Simulation summary

MgAs2O6 (C2/m) by DFT (LDA) => volume 11.9 Å3/atom
molybdic oxide (P6/mmm) by SevenNet-l3i5 (machine-learned potential) => volume 15.5 Å3/atom [lab value: MoO3 (Pnma): volume 12.69 Å³/atom (diffraction)]
Al1 In1 N4 Sc2 (P3m1) by PET-OMAD-S+D3(BJ) (machine-learned potential) => volume 13.2 Å3/atom
Cu5 In3 O4 (P2) by DFT-PBE => volume 17.3 Å3/atom